crystal, symmetry, case, experimental value, method, result
CuPt-ordered InAlP2, R3m, at 1 GPa, "Al0.5In0.5P (alloy, F-43m): smallest direct gap 2.69 eV (film, 5 K)", WC, calculated electronic band gap 1.24 eV
AuBNI, "P3m1, #156", -, -, r2SCAN, electronic density of states near the Fermi level (within about 0.2 eV) 0.197 states/eV per atom; mean magnitude of the group velocity on the Fermi surface 2.225 10⁵ m/s